Simulation summary

[r2SCAN] Ca2Ge in Pnma: atomic volume = 27.7 Å3/atom [experiment: Ca2Ge (P63mc): volume 31.39 Å³/atom (diffraction)]
[HSE06] wolframite-type MnMoO4 in P2/c: atomic volume = 11.4 Å3/atom [experiment: MnMoO4 (C2/m): volume 14.23 Å³/atom (diffraction)]
[r2SCAN] Al6Ge5 in R-3c: atomic volume = 20.1 Å3/atom
[r2SCAN+U] Mn5CrO8 in C2/m: atomic volume = 11.1 Å3/atom
[r2SCAN] Sr4NiRe2O12 in R-3m, No. 166: atomic volume = 12.4 Å3/atom [experiment: volume 12.41 Å³/atom (diffraction)]
[r2SCAN+rVV10] La2PbTe in P4/mmm, No. 123: atomic volume = 34.9 Å3/atom
[r2SCAN] Ho5Re2O12 in C2/m, No. 12: atomic volume = 12.8 Å3/atom [experiment: volume 13.07 Å³/atom (diffraction)]
[r2SCAN] beta1-NiZn in P4/mmm: atomic volume = 11.6 Å3/atom [experiment: volume 12.19 Å³/atom (diffraction)]
[r2SCAN+rVV10] Li2MgBr4 in Cmmm, No. 65: atomic volume = 23.0 Å3/atom
[HSE06] Cd4ZnO5 in R3m: atomic volume = 15.4 Å3/atom
[HSE06] copper tetraborate in Cmcm, No. 63: atomic volume = 7.4 Å3/atom
[r2SCAN] Ni3Rh13 in Amm2: atomic volume = 13.3 Å3/atom
[r2SCAN+U] hollandite RbCr4O8: atomic volume = 11.0 Å3/atom [experiment: RbCr4O8 (C2/m): volume 11.02 Å³/atom (diffraction)]
[r2SCAN] Ba2Ru3O10 in C2/m, No. 12: atomic volume = 14.2 Å3/atom
[r2SCAN+U] MgZnFe4O8 in R3m, No. 160: atomic volume = 10.6 Å3/atom
[HSEsol] CuAlTe2 in I-42d: atomic volume = 26.8 Å3/atom
[r2SCAN] Nd4ZnS3 in I4/mmm, No. 139: atomic volume = 24.7 Å3/atom
[r2SCAN] PbY4N3 in P63/mmc, No. 194: atomic volume = 17.9 Å3/atom
[r2SCAN] ScTiN2 in R-3m, No. 166: atomic volume = 10.3 Å3/atom
[r2SCAN+rVV10] Ca2OI2 in Ibam: atomic volume = 29.0 Å3/atom
[r2SCAN] NaSb3O4I2 in Amm2, No. 38: atomic volume = 20.1 Å3/atom
[r2SCAN+rVV10] chalcopyrite GaAlAs2 in I-42d, No. 122: atomic volume = 22.6 Å3/atom
[r2SCAN] Ca5Sb3O in I4/mcm, No. 140: atomic volume = 27.2 Å3/atom
[r2SCAN] Hf2(CN2)N2 in P-3m1: atomic volume = 12.3 Å3/atom
[r2SCAN] Fe3Al2B2 in Cmmm, No. 65: atomic volume = 10.0 Å3/atom
[r2SCAN] Sc5Ge3 in P63/mcm, No. 193: atomic volume = 20.1 Å3/atom
[r2SCAN] LuIr3B2 in P6/mmm, No. 191: atomic volume = 13.2 Å3/atom
[r2SCAN] FeTi3S6 in P-31c, No. 163: atomic volume = 18.0 Å3/atom
[r2SCAN] clinoenstatite (magnesium metasilicate) in P21/c, No. 14: atomic volume = 10.6 Å3/atom [experiment: volume 10.45 Å³/atom (diffraction)]
[r2SCAN+U] olivine manganese(III) phosphate: atomic volume = 11.5 Å3/atom
[r2SCAN] LaTh3Bi4 in Cmmm, No. 65: atomic volume = 34.7 Å3/atom
[r2SCAN] ditungsten boride in I4/mcm, No. 140: atomic volume = 12.3 Å3/atom [experiment: volume 12.26 Å³/atom (diffraction)]